Al₂PAs (R3m, No. 160); MACE-MPA-0 (machine-learned potential); lowest q = 0 optical phonon frequency ν_opt (minus sign if imaginary) 95.78 1/cm
Al3AsSb2 (Imm2), -1% biaxial strain in the (001) plane; MS2; calculated band-gap energy 1.4 eV
KScZr₂O₆ (Amm2, No. 38); MACE-MPA-0 (machine-learned potential); lowest q = 0 optical phonon frequency ν_opt (minus sign if imaginary) 59.55 1/cm
PbCdSeTe (R3m, No. 160), -1.5% biaxial strain in the (0001) plane, other dimensions held; DFT (PBE); ⟨d_NN⟩ 2.968 Å; shortest Se nearest-neighbour distance 2.878 Å; longest Se bond length in the first coordination shell 3.090 Å
Nb₂S₃Se (P3m1, No. 156); DFT (r2SCAN); N(E) within ~0.2 eV of E_F 0.850 states/eV per atom
Ge₃SiC₂ (P3m1, No. 156), at 3 GPa; DFT (LDA); atomic volume 14 A^3/atom
yttrium tantalate (P4̄m2, No. 115), at 3 GPa; AM05; calculated minimum direct band gap 2.749 eV [lab value: YTaO4 (C2/c) at ambient pressure: optical gap = 5.0 eV (single crystal, absorption edge from Tauc plots of polarized transmittance)]
SrCaTa₂O₆ (P4/mmm, No. 123); DFT (PBEsol); N(E) within ~0.2 eV of E_F 0.245 states/eV per atom
rhombohedral perovskite LAO, +2% biaxial strain in the (0001) plane; DFT (PBE); atomic volume 12 A^3/atom [lab value: unstrained LaAlO3 (R-3c): volume = 11.05 Å³/atom (diffraction)]
CuPt-ordered InGaAs₂, +4.5% biaxial strain in the (0001) plane; DFT (PBEsol) (remark: without LO-TO splitting); highest optical phonon frequency at Γ 239 1/cm
TiGe₃O₈ (C2/m, No. 12); DFT (PBE); atomic volume 10 A^3/atom
PbSi₂ (C2/m, No. 12); DFT (LDA); atomic volume 24 A^3/atom
AgTe (Pnma), -2.4% biaxial strain in the (001) plane; PET-OMAD-S+D3(BJ) (machine-learned potential) (remark: doubtful: it relaxed to a cell whose proportions differ from the given one's by over 8%); total energy per atom referenced to zero strain 7.518 meV per atom; average in-plane stress (tensile positive) -2.092 GPa
Ga₂AlN₃ (P3m1, No. 156), -1% biaxial strain in the (0001) plane; RPBE; calculated minimum direct band gap 2.625 eV [lab value: Ga2AlN3 (alloy, P63mc): band gap = 4.09 eV (film, photoluminescence peak)]
ScGa₄Al₃N₈ (Pm, No. 6), -1% uniaxial strain along [100]; DFT (r2SCAN); harmonic mean of the directional hole effective masses 0.779 m₀; total energy per atom referenced to zero strain 1.020 meV per atom; uniaxial stress (tension positive) -2.723 GPa
L12 LaTl₃; DFT (PBE); crystal density 10.60 g/cm³; ⟨d_NN⟩ 3.466 Å; lattice constant a 4.902 Å; mean bond length between the Tl site and its 12 nearest neighbours 3.466 Å [lab value: a = 4.806 Å (experimental value quoted from Gambino et al. 1968)]
WSeTe, free-standing 2D crystal, +2% biaxial strain in its plane; r2SCAN+D3(BJ); lowest q = 0 optical phonon frequency ν_opt (minus sign if imaginary) 140.1 1/cm
WMoCo₆ (P6̄m2, No. 187); DFT (PBEsol); formation enthalpy -0.1 eV per atom
Hf4WC5 (R-3m); DFT (PBE); N(E) within ~0.2 eV of E_F 0.199 states/eV per atom
silicon dioxide (C2/c, No. 15); PBE+D3(BJ); electron effective mass m* 0.55 m₀ [lab value: SiO2 (amorphous): electron mass = 0.5 m_e (film, tunnelling effective mass, thermally grown thin oxide, Fowler-Nordheim tunnelling)]
GeSc₂Se₂Te₂ (I4̄m2, No. 119), -3.6% biaxial strain in the (001) plane, other dimensions held; DFT (LDA); total energy per atom referenced to zero strain 38.92 meV per atom; average in-plane stress (tensile positive) -7.809 GPa
germanium carbide (P3m1, No. 156), -4.5% biaxial strain in the (0001) plane, other dimensions held; DFT (LDA); harmonic mean of the directional hole effective masses 0.523 m₀
WHfO₄ (Cmmm, No. 65), on the lattice of WTiO4; PW91; N(E) within ~0.2 eV of E_F 0.569 states/eV per atom
SnGeO₄ (Pnc2, No. 30), +3% biaxial strain in the (001) plane; DFT (PBEsol); electron effective mass m* 0.15 m₀
Ba₂TiTaO₆ (P4/mmm, No. 123), on the lattice of Pb2TiTaO6; SCAN; N(E) within ~0.2 eV of E_F 0.208 states/eV per atom
FeTaSe₄ (Cmmm, No. 65); DFT (PBE) (remark: not the ground state); N(E) within ~0.2 eV of E_F 0.758 states/eV per atom; near-E_F spin polarization -29.69 %; highest spin moment of any atom 1.354 μB
Ir₂NiAgAl₈ (C222, No. 21); DFT (PBEsol); crystal density 6.837 g/cm³; ⟨d_NN⟩ 2.536 Å; lattice constant a 5.192 Å; lattice constant b 8.470 Å; c-axis length 8.470 Å; mean bond length between the Ag site and its 10 nearest neighbours 2.647 Å
CdHgSTe (Pmm2, No. 25); DFT (r2SCAN); atomic volume 30 A^3/atom
anatase titania, -1.2% biaxial strain in the (001) plane; DFT (PBEsol); electron effective mass m* 0.57 m₀ [lab value: unstrained TiO2 (anatase, I41/amd): electron mass = 1 m_e (single crystal)]
NbAl₅ (P6₃22, No. 182); DFT (PBEsol) (remark: doubtful: it includes the strain energy of another functional's geometry); formation enthalpy -0.2 eV per atom
Hf2TiS6, sheet; DFT (PBEsol); EA 5.6 eV
Ge2NF (Aem2), at 3 GPa; PBE0@PBE; calculated minimum direct band gap 2.041 eV